First-principles data

monoclinic copper germanium sulfide by DFT-r2SCAN → volume 18.3 Å3/atom
ThCr2Si2-type SrCo2Si2 by DFT-r2SCAN (remark: without LO-TO splitting) → highest phonon wavenumber at q = 0 (without LO–TO splitting) 401 cm-1
CsRbK4Te2H2 (space group I4/mmm), uniaxially strained by -1.5% along [110] by DFT-PBEsol → computed E_g 2.29 eV
BiSc3Te6 (space group R3m) by TASK → harmonic mean of the directional hole effective masses 0.631 m_e
α-gallium trifluoride by DFT-PBEsol → formation energy -2.63 eV atom⁻¹ [observed: formation enthalpy = -1174.9 kJ/mol (298 K)]
Al2CS (space group I-42d) by DFT-r2SCAN → bulk modulus 122 GPa
B4PAsSb2 (space group Pmm2) by B1WC → computed E_g 1.06 eV
CuCdVO4 (space group Cmcm) by DFT (LDA) → volume 12.0 Å3/atom [observed: volume = 12.72 Å³/atom (diffraction)]